Simulation summary

Ta5B12H (P1), non-spin-polarized by r²SCAN -> volume per atom 9 Å3/atom
Th3Rh (Cmcm) by r²SCAN -> volume per atom 28 Å3/atom
W2Tb2Ge2C (C2/m) by GGA-PBEsol -> volume per atom 18 Å3/atom
YNdTe3 (Cmcm) by r²SCAN -> volume per atom 33 Å3/atom
ZnCs4O3 (Aea2) by r²SCAN -> volume per atom 30 Å3/atom
ZnSr2F6 (P2_1/c) by GGA-PBEsol -> volume per atom 14 Å3/atom
Ni23B6 (Fm-3m) by r²SCAN -> volume per atom 10 Å3/atom [measured: volume = 10.74 Å³/atom (diffraction)]
La2Pr2O4Se3 (Amm2) by HSE06 -> volume per atom 21 Å3/atom
CuCo3Sc2 (R-3m) by r²SCAN -> volume per atom 14 Å3/atom
BiTlO2 (I-4m2) by r²SCAN+rVV10 -> volume per atom 20 Å3/atom
BIBO (P-1) by r²SCAN -> volume per atom 12 Å3/atom [measured: BiB3O6 (C2): volume = 11.13 Å³/atom (diffraction)]
Zn4Ni3Co2 (P2/m) by r²SCAN -> volume per atom 12 Å3/atom
PdPb3 (Cmce) by r²SCAN+rVV10 -> volume per atom 26 Å3/atom
La2Li2Ge3 (Cmcm) by GGA-PBE -> volume per atom 22 Å3/atom [measured: volume = 21.55 Å³/atom (200 K, diffraction)]
ordered Mg0.5Zn2.5N2 (C2) by r²SCAN -> volume per atom 11 Å3/atom
Nb2PdSe6 (C2/m) by r²SCAN+rVV10 -> volume per atom 23 Å3/atom